First-principles data

We ran DFT-r2SCAN on lithium lanthanum double tungstate (LiLaW2O8) [P1, triclinic] and found that its magnetization M is 0.00 μB per atom.

We ran DFT-PBEsol on BaNbO2N [Pmc21, orthorhombic] and found that its magnetization M is 0.00 μB per atom.

When Na2TaAsO6 [Fm-3m, cubic] is calculated with DFT-r2SCAN, the magnetization M is 0.00 μB per atom.

We ran vdW-DF3-opt2 on scandium oxide bromide (ScOBr) [Pmmn, orthorhombic] and found that its magnetization M is 0.00 μB per atom.

When Zn2SnTe4 [I-4, tetragonal] is calculated with DFT-HSE06, the magnetization M is 0.00 μB per atom.

When Li7Zn5Ge3 [Fmm2, orthorhombic] is calculated with DFT-r2SCAN, the magnetization M is 0.00 μB per atom.

When C15 LuFe2 [Fd-3m] is calculated with DFT-r2SCAN, the magnetization M is 1.24 μB per atom. In experiments on it, the saturation moment per atom is 0.99 μB (4.2 K, saturation magnetization).

When CaRhGeH [P4/nmm, tetragonal] is calculated with DFT-PBE, the magnetization M is 0.00 μB per atom.

When KCuS [P63/mmc, hexagonal] is calculated with r2SCAN+rVV10, the magnetization M is 0.00 μB per atom.

We ran DFT-r2SCAN on Ba2Au2Tl [P4/mbm, tetragonal] and found that its magnetization M is 0.00 μB per atom.

We ran r2SCAN+rVV10 on rubidium dimolybdate (Rb2Mo2O7) [P21/c, monoclinic] and found that its magnetization M is 0.00 μB per atom.

When CoTeSeCl [C2/m] is calculated with r2SCAN+rVV10, the magnetization M is 0.00 μB per atom.

When KAuPo [P4/nmm] is calculated with r2SCAN+rVV10, the magnetization M is 0.00 μB per atom.

We ran DFT-r2SCAN on ScTaS4 [C2, monoclinic] and found that its magnetization M is 0.00 μB per atom.

When tin dibromide (SnBr2) [Pnma, orthorhombic] is calculated with optB86b-vdW, the magnetization M is 0.00 μB per atom.

When Rb2TeSeS [Cm, monoclinic] is calculated with r2SCAN+rVV10, the magnetization M is 0.00 μB per atom.

When TeO2 [P21/c] is calculated with optB86b-vdW, the magnetization M is 0.00 μB per atom.

When TiP2S6 [Fdd2, orthorhombic] is calculated with r2SCAN+rVV10, the magnetization M is 0.00 μB per atom.

We ran DFT-r2SCAN on LuCo(BO3)2 [R-3, rhombohedral] and found that its magnetization M is 0.00 μB per atom.

When LiH2PO2 [C2/m] is calculated with r2SCAN+D4, the magnetization M is 0.00 μB per atom.

When HfBeB [Pmmm, orthorhombic] is calculated with DFT-r2SCAN, the magnetization M is 0.00 μB per atom.

When CsH2F3 [C2, monoclinic] is calculated with DFT-r2SCAN, the magnetization M is 0.00 μB per atom.

We ran DFT-r2SCAN on YPdSn [Pnma, orthorhombic] and found that its magnetization M is 0.00 μB per atom.

We ran r2SCAN+rVV10 on NaTi2CO2 [P-3m1, trigonal] and found that its magnetization M is 0.00 μB per atom.